Computed values

At the r²SCAN level, MoO<sub>3</sub> (molybdic anhydride) (space group P6<sub>3</sub>) shows a calculated band gap of 2.65 eV. As measured, MoO3 (Pnma) has a band gap of 2.8 eV (powder, diffuse reflectance).
At the HSE06 level, Y(CN2)F (space group P21/m) shows a calculated band gap of 4.56 eV.
According to HSE06, Mo<sub>2</sub>GdNaO<sub>8</sub> (space group I-4) has a calculated band gap of 4.70 eV.
At the HSE06 level, ZnV2Te4 (space group I41/amd) shows a calculated band gap of 0.00 eV.
At the r2SCAN+rVV10 level, C<sub>2</sub>H<sub>6</sub>P<sub>2</sub>S<sub>6</sub> (space group P2<sub>1</sub>/c) shows a calculated band gap of 2.29 eV.
According to HSE06, GaNiMnTi (space group F-43m) has a calculated band gap of 0.00 eV.
According to HSE06, GaOBr (gallium oxide bromide) (space group Pca2<sub>1</sub>) has a calculated band gap of 3.30 eV.
At the HSE06 level, Rh<sub>3</sub>NiRb<sub>2</sub>F<sub>12</sub> (space group R-3m) shows a calculated band gap of 0.00 eV.
According to HSE06, Re<sub>2</sub>K<sub>4</sub>OCl<sub>10</sub> (space group I4/mmm) has a calculated band gap of 2.63 eV.
According to r²SCAN, Zn<sub>2</sub>PtMg<sub>4</sub> (space group R-3m) has a calculated band gap of 0.00 eV.
At the HSE06 level, Zn(HSeO<sub>3</sub>)<sub>2</sub>·2H<sub>2</sub>O (space group P2<sub>1</sub>/c) shows a calculated band gap of 5.90 eV.
At the r²SCAN level, CuScSi (space group P2<sub>1</sub>/m) shows a calculated band gap of 0.00 eV.